Simulation summary

We ran PBE on a Ce substitutional on La in pyrochlore lanthanum dititanate (Fd-3m) (1 in every 8 substituted) and found that its unit-cell parameter a is 10.47 angstrom, its ⟨d⟩ from the doped site to its 2 NNs is 2.217 angstrom and its ΔV_atom/V_atom is -0.343 %. When FeB-type lanthanum monosilicide is calculated with PBEsol, the unit-cell parameter a is 8.351 angstrom, the b-axis length is 3.962 angstrom and the unit-cell parameter c is 5.987 angstrom. When it is measured, a = 8.38, b = 3.99, c = 6.02 Å (diffraction, on the paper's own axes). When FeCoB (Fmmm) is calculated with PBEsol, the unit-cell parameter a is 4.130 angstrom, the b-axis length is 6.944 angstrom, the unit-cell parameter c is 7.128 angstrom, the density is 8.161 g/cm³, the mean nearest-neighbor separation is 2.105 angstrom and the shortest interatomic distance d_min is 2.065 angstrom. We ran PBEsol on a Ge substitutional on Si (next to 2 Si and 4 Ti) in Ti3WSi8 (C2) (1 in every 24 substituted) and found that its unit-cell parameter a is 3.502 angstrom, its b-axis length is 13.45 angstrom, its unit-cell parameter c is 7.116 angstrom, its ⟨d⟩ from the doped site to its 6 NNs is 2.533 angstrom and its ΔV_atom/V_atom is 0.575 %. We ran PBE on lithium metathioborate (I-42d) and found that its unit-cell parameter a is 5.387 angstrom, its unit-cell parameter c is 8.240 angstrom, its density is 2.274 g/cm³, its mean nearest-neighbor separation is 2.066 angstrom and its average nearest-neighbor distance around B (CN = 4) is 1.944 angstrom. When a Mg substitutional on Li in AgLiTa2O6 (R3) (1 in every 4 substituted) is calculated with PBE, the unit-cell parameter a is 5.409 angstrom, the unit-cell parameter c is 14.04 angstrom, the ⟨d⟩ from the doped site to its 6 NNs is 2.181 angstrom and the ΔV_atom/V_atom is -0.224 %. We ran PBE on a S substitutional on N (next to 6 Zr) in Zr2NbN3 (P-3m1) (1 in every 12 substituted) and found that its unit-cell parameter a is 3.252 angstrom, its unit-cell parameter c is 7.937 angstrom, its ⟨d⟩ from the doped site to its 6 NNs is 2.499 angstrom and its ΔV_atom/V_atom is 4.004 %. We ran PBE on NaMnP (P4/nmm) and found that its unit-cell parameter a is 3.755 angstrom, its unit-cell parameter c is 7.083 angstrom, its density is 3.621 g/cm³, its mean nearest-neighbor separation is 2.502 angstrom and its shortest interatomic distance d_min is 2.300 angstrom. In experiments on it, a = 4.07 Å (powder, 15 K, neutron diffraction) and the density is 3.13 g/cm³ (Cu2Sb type, measured density).